Computed values

formula & space group & system & functional & remark & result & observed \\
\hline
orthorhombic tungsten diphosphide & - & shear strain of +2.25% between the [001] and [100] directions & PBEsol & - & DOS within ~0.2 eV of E_F 0.182 states/eV per atom; strain energy E_s 3.753 meV per atom; shear component of the stress tensor 3.673 GPa & - \\
VRhAu & I4mm & on the lattice of NbRhAu & vdW-DF-cx & - & DOS within ~0.2 eV of E_F 0.889 states/eV per atom; average Fermi velocity 2.319 10⁵ m/s; spin polarization near the Fermi level 8.58 %; max. atomic spin moment m_s 0.336 μ_B & - \\
Sn1 Y1 Zn1 & P63/mmc & (0001) in-plane biaxial strain of +1% & PBEsol & - & DOS within ~0.2 eV of E_F 0.461 states/eV per atom; direction-averaged in-plane stress σ_ip (positive for tension) 1.276 GPa & - \\
La3Pt2CuIn3 & P-62m & +4.5% shear strain between [0001] and [1-100] & optB86b-vdW & - & DOS within ~0.2 eV of E_F 0.614 states/eV per atom & - \\
Pt3 Te2 & R32 & +1.5% biaxial strain in (11-20), no Poisson relaxation & mBEEF & - & DOS within ~0.2 eV of E_F 0.331 states/eV per atom & - \\
plutonium monoantimonide & P63/mmc & - & HSE06 & - & DOS within ~0.2 eV of E_F 1.018 states/eV per atom; spin polarization near the Fermi level 97.14 %; max. atomic spin moment m_s 4.878 μ_B & PuSb (Fm-3m): ordered moment = 0.75 μB (for Pu, at a low temperature, by neutron diffraction, on a single crystal) \\
C1 Fe1 Y2 & Immm & (001) in-plane biaxial strain of -0.5% & SOGGA & - & DOS within ~0.2 eV of E_F 0.792 states/eV per atom; average Fermi velocity 2.988 10⁵ m/s; spin polarization near the Fermi level 6.09 %; max. atomic spin moment m_s 0.845 μ_B; strain energy E_s 0.703 meV per atom; direction-averaged in-plane stress σ_ip (positive for tension) -1.120 GPa & - \\
Bi2 P1 Y3 & P-3m1 & - & HSE06 & - & DOS within ~0.2 eV of E_F 0.131 states/eV per atom & - \\
SnGe3 & R3m & at 1 GPa & optPBE-vdW & - & DOS within ~0.2 eV of E_F 0.055 states/eV per atom & - \\
nickeline (NiAs) & P63/mmc & +2.25% biaxial strain in the (0001) plane, other dimensions held & r²SCAN+SOC & - & DOS within ~0.2 eV of E_F 0.567 states/eV per atom; average Fermi velocity 5.501 10⁵ m/s & - \\
Br2 Cl4 Cs1 Ir1 Rb1 & I-4m2 & (001) in-plane biaxial strain of +2.4% & optB88-vdW & doubtful: the smearing may have much effect on the result & DOS within ~0.2 eV of E_F 1.148 states/eV per atom; max. atomic spin moment m_s 0.004 μ_B & - \\
Br6 Sc1 Ti1 & R-3 & constrained to the TiGaBr6 lattice & rVV10 & - & DOS within ~0.2 eV of E_F 0.626 states/eV per atom; spin polarization near the Fermi level 99.98 %; max. atomic spin moment m_s 0.882 μ_B & - \\
Ru3 Si2 Zn1 & P4/mmm & at a pressure of 9 GPa & PBEsol & - & DOS within ~0.2 eV of E_F 0.613 states/eV per atom & - \\
Fe4 Li1 P4 U1 & Cmmm & - & optB88-vdW & - & DOS within ~0.2 eV of E_F 0.717 states/eV per atom & - \\
B3 W2 & Cmcm & constrained to the Cr2B3 lattice & r²SCAN+rVV10 & - & DOS within ~0.2 eV of E_F 0.295 states/eV per atom & - \\
Cu2SiTe3 & Imm2 & at 2 GPa & optB86b-vdW & - & DOS within ~0.2 eV of E_F 0.125 states/eV per atom & - \\
germanium diselenide & R-3m & constrained to the HfSe2 lattice & LDA & - & DOS within ~0.2 eV of E_F 0.531 states/eV per atom; average Fermi velocity 2.780 10⁵ m/s & - \\
Co1 Ni7 & Fm-3m & - & MVS & - & DOS within ~0.2 eV of E_F 1.395 states/eV per atom; spin polarization near the Fermi level -83.86 %; max. atomic spin moment m_s 1.949 μ_B & - \\
Cu1 In1 Pd2 & P4/mmm & (110) in-plane biaxial strain of -2% & r²SCAN+SOC & - & DOS within ~0.2 eV of E_F 0.207 states/eV per atom; average Fermi velocity 6.533 10⁵ m/s & - \\
Pt5CuZn4 & P4/mmm & - & LDA & - & DOS within ~0.2 eV of E_F 0.265 states/eV per atom & - \\
tungsten carbide & P4/nmm & (100) in-plane biaxial strain of +2.25% & r2SCAN & - & DOS within ~0.2 eV of E_F 0.455 states/eV per atom; average Fermi velocity 7.521 10⁵ m/s; strain energy E_s 19.53 meV per atom; direction-averaged in-plane stress σ_ip (positive for tension) 13.26 GPa & - \\
C1 Nb3 Sn1 & Cmcm & - & PBEsol & - & DOS within ~0.2 eV of E_F 0.639 states/eV per atom & - \\
Al3 Co1 Ni3 Pt1 & Amm2 & - & r2SCAN & - & DOS within ~0.2 eV of E_F 0.587 states/eV per atom & - \\
Nb1 Pt1 Ta1 Te6 & Cm & (001) in-plane biaxial strain of -1.5% & HSE06 & - & DOS within ~0.2 eV of E_F 0.188 states/eV per atom & - \\
CrB-type YSi & Cmcm & - & HSE06 & - & DOS within ~0.2 eV of E_F 0.421 states/eV per atom; average Fermi velocity 5.202 10⁵ m/s; G_VRH 72.32 GPa; polycrystalline Young's modulus (Hill) 172.8 GPa; Voigt-Reuss-Hill Poisson ratio ν_VRH 0.195; polycrystalline longitudinal sound velocity 6.506 km s⁻¹ & - \\
S1 Te5 Zr4 & C2/m & (010) in-plane biaxial strain of -1.5% & PBEsol & doubtful & DOS within ~0.2 eV of E_F 0.357 states/eV per atom & - \\
B2 Co1 Mn1 & Pmc21 & at a pressure of 8 GPa & r2SCAN & - & DOS within ~0.2 eV of E_F 0.382 states/eV per atom; spin polarization near the Fermi level -53.42 %; max. atomic spin moment m_s 2.148 μ_B; atomic orbital magnetic moment (most magnetic element) 0.013 μ_B & - \\
cobalt diselenide & C2/m & at a pressure of 3 GPa & r2SCAN & - & DOS within ~0.2 eV of E_F 0.286 states/eV per atom & - \\
Ta2Ir5Co & Amm2 & -0.5% biaxial strain in the (001) plane & LDA & - & DOS within ~0.2 eV of E_F 0.488 states/eV per atom & - \\
Fe1 S5 Te1 V2 & Cm & constrained to the FeNb2TeS5 lattice & LDA & - & DOS within ~0.2 eV of E_F 0.649 states/eV per atom; spin polarization near the Fermi level -64.85 %; max. atomic spin moment m_s 2.301 μ_B & - \\
CsCl-type TiAu & - & at a pressure of 5 GPa & r2SCAN & - & DOS within ~0.2 eV of E_F 0.768 states/eV per atom; average Fermi velocity 3.606 10⁵ m/s; spin polarization near the Fermi level 19.44 %; max. atomic spin moment m_s 0.810 μ_B & TiAu (Pmma): ordered moment = 0.15 μB (for Ti, at 2 K, by neutron diffraction, on a polycrystal) \\
Cr5 Ge2 Ti1 & P-4m2 & at a pressure of 12 GPa & r²SCAN-L & - & DOS within ~0.2 eV of E_F 0.650 states/eV per atom & - \\